Computed values

intermetallic Nb<sub>3</sub>Ni<sub>2</sub> [I4/mmm]
functional: r2SCAN+SOC
volume: 15 Å³ per atom

Ag<sub>2</sub>CuSiTe<sub>4</sub> [I-42m]
functional: hybrid DFT (HSE06)
volume: 29 Å³ per atom

SmAg2In [No. 139]
functional: hybrid DFT (HSE06)
volume: 22 Å³ per atom
observed: SmAg2In (Fm-3m): volume 21.45 Å³/atom (diffraction)

Cu<sub>6</sub>As<sub>2</sub>O<sub>6</sub>SeS [R3]
functional: hybrid DFT (HSE06)
remark: doubtful: it relaxed to a cell whose proportions differ from the given one's by over 8%
volume: 17 Å³ per atom

ordered AlP<sub>0.5</sub>As<sub>0.5</sub> [P3m1], at 0.5 GPa
functional: PET-MAD-S 1.6 (machine-learned potential)
volume: 22 Å³ per atom

intermetallic Ca<sub>2</sub>ZnGa<sub>3</sub>Al<sub>4</sub> [P-4m2]
functional: r2SCAN+SOC
volume: 20 Å³ per atom

CsKMgSe<sub>2</sub> (cesium potassium magnesium selenide) [I-4m2]
functional: optB88-vdW
volume: 34 Å³ per atom

intermetallic Nb<sub>3</sub>V [Cmcm]
functional: MACE-MPA-0 (machine-learned potential)
volume: 17 Å³ per atom

ScCu3 [Fm-3m]
functional: BEEF-vdW
volume: 15 Å³ per atom

FrRb<sub>2</sub>Ag<sub>3</sub>P<sub>2</sub> (francium rubidium silver phosphide) [R-3m]
functional: hybrid DFT (HSE06)
volume: 31 Å³ per atom

intermetallic TiTaNbRu<sub>3</sub> [P3m1]
functional: SOGGA
volume: 15 Å³ per atom

Ti3AlC [Pm-3m]
functional: PET-OMat-S (machine-learned potential)
volume: 15 Å³ per atom

YFeSi [P4/nmm]
functional: vdW-DF-cx
volume: 17 Å³ per atom

AgBiF<sub>4</sub> (silver bismuth fluoride) [I4<sub>1</sub>/amd], +0.8% biaxial strain in the (001) plane
functional: r2SCAN+SOC
volume: 15 Å³ per atom

NbPt [Pmma]
functional: optB88-vdW
volume: 16 Å³ per atom

TaVPd<sub>2</sub>Si<sub>4</sub> (tantalum vanadium palladium silicide) [P4/mmm]
functional: LAK
volume: 14 Å³ per atom

Rb<sub>2</sub>PtP<sub>2</sub> (rubidium platinum phosphide) [Cmcm]
functional: DFT-LDA
volume: 27 Å³ per atom

ZrMoN (zirconium molybdenum nitride) [Pmn2<sub>1</sub>]
functional: hybrid DFT (HSE06)
volume: 14 Å³ per atom

TiPtSe<sub>3</sub>Te [P3m1]
functional: r2SCAN+D3(BJ)
volume: 23 Å³ per atom

D022 vanadium trialuminide
functional: HSE03
volume: 14 Å³ per atom

HfVI<sub>6</sub> (hafnium vanadium iodide) [P-31m]
functional: r2SCAN+D3(BJ)
remark: not the ground state
volume: 38 Å³ per atom

NiAs-type MgTe [P63/mmc], +1.5% biaxial strain in the (0001) plane
functional: DFT (r2SCAN)
volume: 27 Å³ per atom
observed: unstrained MgTe (P63mc): volume 32.42 Å³/atom (diffraction)

ordered Ge<sub>0.4</sub>Si<sub>0.6</sub> [Cm]
functional: GFN1-xTB (tight binding)
volume: 23 Å³ per atom

Cs<sub>2</sub>ZnCl<sub>4</sub>F [P4/mmm]
functional: HSE03
volume: 32 Å³ per atom